DFT results

- SrS3 [Aea2], (010) surface, 16.1 Å film: LAK conduction band minimum below the vacuum level 3.52 eV
- tetragonal La3AuGa2 [P4/mmm, No. 123], (1 1 0)-oriented surface, thickness t = 7.9 Å: r²SCAN work function φ 3.13 eV
- cubic ZrMnRh2 [Fm-3m, No. 225], (1 1 0)-oriented surface, thickness t = 8.9 Å: GGA-PBEsol average DOS within approximately ±0.2 eV of the Fermi level 0.541 states/eV per atom, degree of spin polarisation around EF -8.80 %, highest spin moment of any atom 3.990 μB
- rhombohedral IrCu3 [R-3m, No. 166], (11-20)-oriented surface, thickness t = 6.5 Å: GGA-PBEsol surface energy γ 2.30 J/m2
- tetragonal YFe2GeP [I4mm, No. 107], S_P, 1-in-5 replacement: PBEsol+DMFT highest long-lived on-site d-electron moment in the paramagnetic (PM) phase 0.213 μB, largest instantaneous d-shell magnetic moment 1.705 μB
- tetragonal TiWMo2Si8 [P4/mmm, No. 123], Fe_Mo, 1-in-8 replacement: r2SCAN+rVV10 substitution energy 1.89 eV
- tetragonal Pt2CuAl [P4/mmm, No. 123], Si_Al, 12.5% Si doping: r²SCAN cell length a 3.962 Å, cell length c 3.496 Å, average distance from the impurity site to the 12 nearest atoms 2.682 Å, relative change in volume per atom -0.197 %
- orthorhombic YbPdZn [Pnma, No. 62], (0 0 1)-oriented surface, thickness t = 15.6 Å: HSE average DOS within approximately ±0.2 eV of the Fermi level 0.374 states/eV per atom
- monoclinic Sc8Se6TeS5 [P2/m, No. 10]: rev-vdW-DF2 heat of formation -1.76 eV/atom
- YScTa2O8 [P2]: mBJ (remark: doubtful) electron effective mass m* 2.36 mₑ
- chalcopyrite CuInS2 [I-42d, No. 122], Ru_In, 1-in-8 replacement: r2SCAN0 total spin magnetic moment of the cell 1 μB, highest spin moment of any atom 0.932 μB
- Be6Nb8V [P1], close pair: PET-OMAD-S (machine-learned potential) energy change ΔE on forming the pair from isolated defects 0.130 eV
- tetragonal Y2In3Al3N8 [P-4, No. 81], neutral O_i, 32 atoms per supercell: r²SCAN largest displacement magnitude among host-lattice atoms 0.851 Å
- tetragonal YScCu [P4/nmm, No. 129], neutral Va_Cu, 24-atom host supercell, chemical potentials taken from the elemental phases: HSE (remark: doubtful: it includes the strain energy of another functional's geometry) defect formation enthalpy ΔHf 1.10 eV
- monoclinic Cs2Tl3Cl5 [C2/m, No. 12], (0 1 0)-oriented surface, thickness t = 4.6 Å: HSEsol calculated minimum direct band gap 4.863 eV
- tetragonal HfZr4Zn [P4/mmm, No. 123], (1 0 1)-oriented surface, thickness t = 12.2 Å: r²SCAN work function φ 3.36 eV
- hexagonal Nb2WMoSe8 [P-6m2, No. 187], Bi_Nb, 1-in-6 replacement: HSE06+D3(BJ) average DOS within approximately ±0.4 eV of the Fermi level 0.267 states/eV per atom
- tetragonal MnFe2Pt [I4/mmm, No. 139], (1 0 0)-oriented surface, thickness t = 7.2 Å: r²SCAN (remark: not the ground state) work function φ 4.21 eV
- TiSiC2 [P3m1], (11-20) surface, 6.5 Å film: HSE conduction band minimum below the vacuum level 2.95 eV
- LaAuZn2Si [Imm2]: SevenNet-0 (machine-learned potential) min. optical phonon freq. at Γ (imag. as negative) 49.73 cm⁻¹
- NaAsS2 [C2/c]: r²SCAN calculated minimum direct band gap 1.687 eV; vs experiment: NaAsS2 (P21/c): band gap 2.23 eV
- tetragonal YScRuAg [P4mm, No. 99], (1 1 0)-oriented surface, thickness t = 4.7 Å: HSE12s+SOC (remark: doubtful: it includes the strain energy of another functional's geometry) surface energy γ 1.33 J/m2
- V4AuCuC2 [P-6m2], Zn substituting for Cu, 1 in 4: r²SCAN average DOS within approximately ±0.4 eV of the Fermi level 0.639 states/eV per atom
- tetragonal TaVSi2As2 [P4mm, No. 99], neutral Ta_As (next to 4 As, 4 Ta and 1 V), 24 atoms per supercell: DFT-LDA average DOS within approximately ±0.4 eV of the Fermi level 0.369 states/eV per atom
- triclinic FePO4 [P-1, No. 2], neutral Va_Fe, 36 atoms per supercell: HLE16 calculated widest gap in the density of states around EF 0.716 eV
- Ti4AuGa3 [P4/mmm]: DFT-LDA average DOS within approximately ±0.4 eV of the Fermi level 0.833 states/eV per atom
- L10 CoNi [P4/mmm, No. 123]: TM net magnetic moment μ 1.21 μB/atom; vs experiment: CoNi (alloy, Fm-3m): saturation moment per atom 1.235 μB (magnetic induction)
- monoclinic La3Zn8In3 [C2/m, No. 12], Mg_In (8-fold site), 1-in-6 replacement: GGA-PBEsol average DOS within approximately ±0.4 eV of the Fermi level 0.529 states/eV per atom
- cubic ScTaCr4 [F-43m, No. 216], neutral Va_Sc, 24 atoms per supercell: mBEEF average DOS within approximately ±0.4 eV of the Fermi level 0.998 states/eV per atom
- monoclinic Ba4AuPSeS [Pm, No. 6]: GGA-PBEsol (remark: doubtful: the gap is so narrow that the bands may be inverted) directional harmonic mean hole mass ⟨1/mh*⟩⁻¹ 0.538 mₑ
- monoclinic Sc6Zr3S2O [C2/m, No. 12]: GGA-PBEsol average DOS within approximately ±0.4 eV of the Fermi level 0.988 states/eV per atom, highest Γ-point phonon frequency of the simulation cell 430.5 cm⁻¹, ΔE_mix vs. Cmmm Sc2ZrO and Cmmm Sc2ZrS 25.33 meV/atom
- hexagonal InGaO3, Rh_In, 1-in-6 replacement: PET-OMat-S (machine-learned potential) substitution energy 2.23 eV